First-principles data

GGA-PBEsol predicts that CaI₂ [P6̄2m] has a volume of 33 Å³/atom.

HSE predicts that CsPbI₃ [I4/mcm] has a computed smallest direct gap of 2.082 eV.

vdW-DF3-opt1 gives In₃Al₂P₄As [R3m] (remark: doubtful: it includes the strain energy of another functional's geometry) a formation energy of -0.3 eV/atom.

HSE gives Sn₄ZnPbS₂Te₄ [Cm] a computed smallest direct gap of 0.980 eV.

HSE gives Sc₄Bi₃Te [Cmmm] a density of states within about 0.4 eV of the Fermi level of 0.316 states/eV per atom, a shear modulus (Hill average) of 38.33 GPa, a Young's modulus (Hill average) of 96.32 GPa, a Poisson's ratio (Hill average) of 0.256, a longitudinal speed of sound in a polycrystal of 3.994 km/s and a transverse speed of sound in a polycrystal of 2.286 km/s.

HSE gives Cu₂Al₃ [P3̄m1] a lowest optical phonon at the zone centre (negative if imaginary) of 125.8 cm⁻¹.

PET-OMat-S (machine-learned potential) gives YZrIr₂Al [I4̄m2] (+2.4% uniaxial strain along [001], other dimensions held) (remark: without LO-TO splitting) a highest zone-center phonon of 325 cm-1.

PET-MAD-S 1.6 (machine-learned potential) gives In₂Ga₂Sb₃As [C2] a shear modulus (Hill average) of 26.49 GPa, a Young's modulus (Hill average) of 67.10 GPa, a highest zone-centre vibration of the computed cell of 231.0 cm⁻¹, an energy of mixing from InGaAs2 and InGaSb2 in the I-42d structure of 12.08 meV/atom, a Poisson's ratio (Hill average) of 0.267 and a Vickers hardness (empirical estimate) of 4.000 GPa.

r²SCAN predicts that kotulskite (PdTe) [P63/mmc] (-2.25% uniaxial strain along [0001]) has a lattice constant a of 4.214 Å, a lattice constant c of 5.607 Å, a density of 9.012 g/cm³, a mean distance to the nearest neighbour of 2.806 Å, a shortest distance from Pd to its first shell of neighbours of 2.803 Å and a longest distance from Pd to its first shell of neighbours of 2.808 Å. In experiments on unstrained PdTe (NiAs type, P63/mmc), a = 4.13, c = 5.66 Å (composition may deviate from nominal). In experiments on unstrained PdTe (kotulskite, nickeline type, P63/mmc), the density is 9.18 g/cm³.

PET-OMAD-S (machine-learned potential) gives CsLi₂SeCl [I4mm] a formation energy of -1.5 eV/atom.

evGW0@r2SCAN gives half-Heusler HfRhBi a computed band gap of 0.5 eV.

PET-OMat-S (machine-learned potential) gives SrNiSi [P4/nmm] an elastic constant C11 of 98.22 GPa, an elastic constant C12 of -9.55 GPa, an elastic constant C13 of 3.32 GPa, an elastic constant C33 of -1.03 GPa and an elastic constant C44 of 0.78 GPa.

HSE predicts that BiFeO3 [R-3c] has a volume of 12 Å³/atom. In the lab, BiFeO3 (R3c) shows a volume of 12.36 Å³/atom (296 K, diffraction).

GW (G0W0@r2SCAN) gives Zn₅S₄Te [R3m] (at 3 GPa) a computed smallest direct gap of 1.502 eV.

GGA-PBEsol predicts that Zn₂ZrTiN₄ [P2/m] has a bulk modulus of 214 GPa.

HSE predicts that Pt₂PdGe [Fmmm] (on the lattice of Pt2NiGe) (remark: doubtful: the average over energy may be far from the value at the Fermi level itself, and can even change the other way) has a density of states within about 0.2 eV of the Fermi level of 0.158 states/eV per atom.

PET-OMat-S (machine-learned potential) gives Ba₂IrNiO₆ [Fm3̄m] (+3% biaxial strain in the (001) plane, other dimensions held) an energy relative to the unstrained cell of 19.59 meV/atom and a mean in-plane stress, positive in tension of 7.002 GPa.

PET-OMAD-S+D3(BJ) (machine-learned potential) predicts that CdZn₂HgSeTe₃ [Cm] (+1% biaxial strain in the (001) plane) has a volume of 29 Å³/atom.

WC predicts that BaSrMgB₂S₆ [Cm] has an electron effective mass of 0.72 m_e.

GGA-PBEsol gives GaAlB₂P₄ [Cm] a formation energy of -0.3 eV/atom.

r²SCAN gives CdZn5S4Se2 [P3m1] a density of 4.674 g/cm³, a mean distance to the nearest neighbour of 2.376 Å, a lattice constant a of 3.912 Å, a lattice constant c of 19.45 Å and a mean distance from the Cd site to its 4 nearest neighbours of 2.561 Å.

rMGGAC predicts that BaLa₂HfO₆ [R3] has a hole mass (harmonic mean over directions) of 1.664 m_e.

PBEsol+SOC predicts that ZrSi₂C₃ [Imm2] (-2.4% biaxial strain in the (100) plane) has a computed band gap of 0.2 eV.

SCAN+rVV10 gives TaTe₂H [R3m] (remark: doubtful) a hole mass (harmonic mean over directions) of 0.399 m_e.